PBEsol+DMFT gives a sheet of MoSn3Se8 (remark: not the ground state) a largest lasting moment of a d shell in the paramagnet of 1.069 μB, a largest instantaneous moment of a d shell of 2.009 μB and a mass enhancement of the quasiparticles of 1.798. WC predicts that LiCu2F4 (Fd-3m) (remark: doubtful: it includes the strain energy of another functional's geometry) has a formation energy of -1.68 eV per atom. HSE06 gives Ti9Cd3CN2 (#164) a density of states within about 0.4 eV of the Fermi level of 0.512 states/eV per atom. PBEsol gives BeZn3Se4 (#121) a formation energy of -0.69 eV per atom. PBEsol predicts that YbPt5 (#8) (biaxially strained by -2% in the (001) plane) has a mean in-plane stress, positive in tension of -7.536 GPa. MACE-MPA-0 (machine-learned potential) gives YScOS2 (#129) a volume of 19.2 Å³ per atom. MS-B86bl gives Lu4ScIn5 (P4/mmm) a density of states within about 0.2 eV of the Fermi level of 0.781 states/eV per atom. r²SCAN gives SrCuTiH6 (#216) (remark: doubtful: it includes the strain energy of another functional's geometry) a formation energy of -0.08 eV per atom. PBEsol predicts that Ca3Al3Sn2NbO14 (#150) (remark: doubtful: the cell is unstable against strain in DFT) has an elastic constant C13 of 75.48 GPa, an elastic constant C33 of 229.0 GPa and an elastic constant C44 of 19.30 GPa. r²SCAN gives MnFe5Pd2 (#47) (biaxially strained by -1% in the (001) plane) a longest distance from Fe to its first shell of neighbours of 3.300 Å and a strain normal to the (001) plane of 1.733 %. PBEsol gives Sc4RuCo3 (#123) a formation energy of -0.41 eV per atom. HSE06 predicts that Pb3HgTe4 (P4/mmm) (remark: doubtful: it includes the strain energy of another functional's geometry) has a formation energy of -0.33 eV per atom. rev-vdW-DF2 predicts that C6H2B2Cl2Se4 (#2) has an electron effective mass of 1.35 electron masses. r²SCAN gives C8H7PO2 (#4) (remark: doubtful: it includes the strain energy of another functional's geometry) a formation energy of -0.17 eV per atom. r²SCAN predicts that Ti2Zr2O (P4/mmm) (on the lattice of Hf2Zr2O) has a bulk modulus of 95 GPa. LDA gives UFeGa5 (P4/mmm) a magnetic moment of 0.00 μB per atom. MACE-MPA-0+D3(BJ) (machine-learned potential) predicts that C4H10N2O4 (#19) (biaxially strained by -0.5% in the (001) plane) has a volume of 8.2 Å³ per atom. In experiments on unstrained C4H10N2O4 (P212121), the volume is 8.11 Å³/atom (diffraction). PET-MAD-S 1.6 (machine-learned potential) gives K4Au4SnGe (#5) a formation energy of -0.31 eV per atom. HSE06 predicts that NbW4Cr5 (#123) has a density of states within about 0.2 eV of the Fermi level of 0.476 states/eV per atom. TASK predicts that Ag2CrO2 (P-3m1) (spins up-up-down) has a density of states within about 0.4 eV of the Fermi level of 0.481 states/eV per atom, a spin polarisation near the Fermi level of 19.83 % and a largest spin moment on one atom of 2.865 μB. N12 predicts that SnGe2C3Si2 (#1) (biaxially strained by -2.4% in the (001) plane) has an energy relative to the unstrained cell of 13.76 meV/atom and a mean in-plane stress, positive in tension of -6.675 GPa. PBEsol gives FeC4N6 (#136) an electron effective mass of 1.51 electron masses. PBEsol+DMFT gives W2Ti (#63) a largest lasting moment of a d shell in the paramagnet of 0.096 μB, a largest instantaneous moment of a d shell of 1.595 μB and a mass enhancement of the quasiparticles of 1.050. PBEsol predicts that Ti8W (#139) (fixed V8W cell) has a calculated band gap of 0.00 eV.